{"formula": "cotunnite HfO2", "case": "at p = 1.5 GPa", "xc": "DFT (PBE)", "remark": "without LO-TO splitting", "highest-frequency Γ mode without LO–TO splitting [1/cm]": 685, "measured": "HfO2 (P21/c) at ambient pressure: highest zone-centre phonon 773 cm⁻¹ (Raman scattering)"}
{"formula": "tetragonal MgMn3Se4", "sg": "P-4m2", "xc": "SevenNet-0 (machine-learned potential)", "θD from the mean sound velocity [K]": 197.8}
{"formula": "tetragonal CaTiO3", "sg": "I4/mcm", "xc": "HSE06 hybrid DFT", "calculated band-gap energy [eV]": 3.75, "measured": "CaTiO3 (perovskite): band gap 3.5 eV (approximate value)"}
{"formula": "cubic MnNi2Ge", "sg": "Fm-3m", "case": "at the lattice parameters of MnNi2Sb", "xc": "DFT (PBE)", "density of states N(E) averaged over approximately EF ± 0.2 eV [states/eV per atom]": 0.712, "average vF [10⁵ m/s]": 4.018, "DOS spin polarization near EF [%]": -20.97, "largest on-site spin moment [μ_B]": 3.661}
{"formula": "trigonal ordered ZnSe0.75Te0.25", "sg": "P3m1", "xc": "Stillinger-Weber (force field)", "elastic stiffness constant C44 [GPa]": 24.74, "Poisson's ratio (Voigt–Reuss–Hill average)": 0.316, "aggregate compressional wave velocity VP [km s⁻¹]": 4.704, "transverse elastic wave velocity in the polycrystal [km s⁻¹]": 2.442, "θD from the mean sound velocity [K]": 281.0}
{"formula": "wurtzite BAs", "sg": "P63mc", "xc": "DFT (PBEsol)", "bulk modulus K [GPa]": 141, "measured": "BAs (cubic, F-43m): bulk modulus 142 GPa (single crystal)"}
{"formula": "orthorhombic ordered Mg0.75Hg0.25S0.25Te0.75", "sg": "Pmm2", "xc": "PET-OMat-S (machine-learned potential)", "remark": "without LO-TO splitting", "highest-frequency Γ mode without LO–TO splitting [1/cm]": 328}
{"formula": "hexagonal Ag3Au3Sn2", "sg": "P-6m2", "xc": "r2SCAN meta-GGA", "density of states N(E) averaged over approximately EF ± 0.2 eV [states/eV per atom]": 0.257}